First-principles data

Task: estimate the DFT (PBE) result for Ga2AlN3 [R3] (ε_biax = +1.2% in the (0001) plane).
Answer: theoretical E_gap 2.27 eV
When Ga2AlN3 (alloy, P63mc) is measured, the band gap is 4.09 eV (film, photoluminescence peak).

Task: estimate the DFT (PBEsol) result for TiNbAlC [P63mc].
Answer: D(E) averaged from about 0.4 eV below to about 0.4 eV above EF 0.350 states/eV per atom and energy per atom referenced to the P-3m1 atomic arrangement -22.03 meV per atom

Task: estimate the DFT (PBEsol) result for Co5Pt2Cu [P3m1] (ε_biax = +1.5% in the (0001) plane).
Answer: cell parameter a 2.635 Å, lattice constant c 16.26 Å, ρ 12.71 g/cm³, avg. NN distance rNN 2.495 Å, min. Co–1NN distance 2.396 Å and maximum distance from Co to its first-shell neighbors 2.635 Å

Q: What does DFT (PBEsol) give for Cu2Sb (dicopper antimonide) [P4/nmm] (-1% uniaxial strain parallel to [110])?
A: The average volume per atom is 15.7 Å3/atom.
In experiments on unstrained Cu2Sb (P4/nmm), the volume is 16.28 Å³/atom (diffraction).